Computed values

Within HISS, an atomically thin sheet of NbWS<sub>3</sub>Se (Pm, no. 6) (2-layer slab) is found to have a calculated band gap of 0.00 eV. Within PBEsol, the (010) surface of Sr<sub>3</sub>RuC<sub>4</sub> (C2/m, no. 12) (film 9.4 angstroms in thickness) is found to have a calculated band gap of 0.00 eV. Within r2SCAN+D3(BJ), the (100) surface of RuNbO<sub>4</sub> (P-42<sub>1</sub>m, no. 113) (film 9.6 angstroms in thickness) (remark: doubtful: so small a gap may close between the k-points) is found to have a calculated band gap of 0.02 eV. Within HISS, the (101) surface of Sc<sub>3</sub>Pt<sub>2</sub>In (P4/mmm, no. 123) (film 9.4 angstroms in thickness) is found to have a calculated band gap of 0.00 eV. The (110) surface of Zr<sub>2</sub>MoAu (P4/mmm, no. 123) (film 9.6 angstroms in thickness) was studied in SCAN+rVV10, where its calculated band gap equals 0.00 eV. Zr3N2 (Immm) was studied in HSE12s, where its calculated band gap equals 0.00 eV. Within r²SCAN, the (100) surface of In5GaP6 (C2) (6.2 Å film) is found to have a calculated band gap of 1.03 eV. The (11-20) surface of VNiGa (P6<sub>3</sub>/mmc, no. 194) (film 8.2 angstroms in thickness) was studied in r²SCAN, where its calculated band gap equals 0.00 eV. The (100) surface of Ti<sub>3</sub>Pt<sub>3</sub>Ge<sub>2</sub>Si (Imm2, no. 44) (film 8.3 angstroms in thickness) was studied in HSE06, where its calculated band gap equals 0.31 eV. The (110) surface of Fe2PtAl3 (P4/mmm) (8.2 Å film) was studied in PBEsol, where its calculated band gap equals 0.00 eV. Within HSE06, MgLa4Cu (P4/mmm) is found to have a calculated band gap of 0.00 eV. The (110) surface of Y<sub>5</sub>RhAu<sub>4</sub> (P4/mmm, no. 123) (film 7.5 angstroms in thickness) was studied in HSE06, where its calculated band gap equals 0.00 eV. The (11-20) surface of Ba<sub>4</sub>Rh<sub>2</sub>AuZn (P-6m2, no. 187) (film 9.0 angstroms in thickness) was studied in HSE06, where its calculated band gap equals 0.00 eV. The (10-10) surface of Pb<sub>4</sub>Cd<sub>2</sub>Se<sub>5</sub>Te (P-3m1, no. 164) (film 7.4 angstroms in thickness) was studied in HSE06, where its calculated band gap equals 1.33 eV. Within HSE06, the (100) surface of Ag<sub>8</sub>In<sub>3</sub> (C2/m, no. 12) (film 9.0 angstroms in thickness) is found to have a calculated band gap of 0.00 eV. Within PBEsol, Sc<sub>5</sub>Ag<sub>4</sub>In (P4/mmm, no. 123) is found to have a calculated band gap of 0.00 eV. Within HSE06, Ta2CrWN2 (P4mm) is found to have a calculated band gap of 0.00 eV. The (11-20) surface of Nb<sub>3</sub>MoAl<sub>2</sub>C<sub>2</sub> (P3m1, no. 156) (film 6.1 angstroms in thickness) was studied in r2SCAN+SOC, where its calculated band gap equals 0.00 eV. In experiments on bulk SrCu2SiS4 (P3121), the band gap is 3.04 eV (powder, 295 K, diffuse reflectance). Within HSE03, the (100) surface of SrCu<sub>2</sub>SiS<sub>4</sub> (I-42m, no. 121) (film 9.2 angstroms in thickness) is found to have a calculated band gap of 2.31 eV. In experiments on bulk MnS2 (Pa-3), the band gap is 2.0 eV (approximate value quoted from Zhou et al.). Within r2SCAN+rVV10, an atomically thin sheet of MnS<sub>2</sub> (P6<sub>3</sub>mc, no. 186) (4-layer slab) is found to have a calculated band gap of 0.30 eV. Within HSE06, the (001) surface of NbNiB<sub>2</sub> (Pnma, no. 62) (film 4.1 angstroms in thickness) is found to have a calculated band gap of 0.00 eV. Within HSE06, the (010) surface of CdZn<sub>3</sub>Se<sub>2</sub>Te<sub>2</sub> (Cm, no. 8) (film 4.2 angstroms in thickness) is found to have a calculated band gap of 3.41 eV. Within HSE06, the (100) surface of YbNi<sub>2</sub>Si<sub>2</sub> (I4/mmm, no. 139) (film 7.8 angstroms in thickness) is found to have a calculated band gap of 0.00 eV. When BeSe (F-43m) is measured, the band gap is 4.2 eV. wurtzite BeSe (P6<sub>3</sub>mc, no. 186) was studied in r²SCAN, where its calculated band gap equals 3.72 eV. Experimentally, Li3VO4 (Pmn21) has an optical gap of 3.87 eV (single crystal, UV-visible transmission edge). Li<sub>3</sub>VO<sub>4</sub> (P2/c, no. 13) was studied in r²SCAN, where its calculated band gap equals 2.51 eV. Within HSE06, PtIBrCl (C2) is found to have a calculated band gap of 1.37 eV. Within HSE06, Ag<sub>2</sub>ZrCl<sub>6</sub> (R-3, no. 148) is found to have a calculated band gap of 3.86 eV. Within HSE06, the (010) surface of CaMg<sub>5</sub>Sn<sub>6</sub> (C2/m, no. 12) (film 14.3 angstroms in thickness) is found to have a calculated band gap of 0.00 eV. The (11-20) surface of KNbO3 (R-3) (10.9 Å film) was studied in r²SCAN, where its calculated band gap equals 4.40 eV. Measurements on bulk CaPt3P (antiperovskite-based tetragonal, P4/nmm) find a band gap of 0 eV (a metal, no gap). The (100) surface of CaPt<sub>3</sub>P (I4mm, no. 107) (film 4.0 angstroms in thickness) was studied in r²SCAN, where its calculated band gap equals 0.00 eV. Ba4Sr4Si3Ge (P-43m) was studied in r2SCAN-L, where its calculated band gap equals 0.25 eV. A (110) film of MgYPt2 (about 7 Å thick) was studied in HSE03+SOC, where its calculated band gap equals 0.00 eV.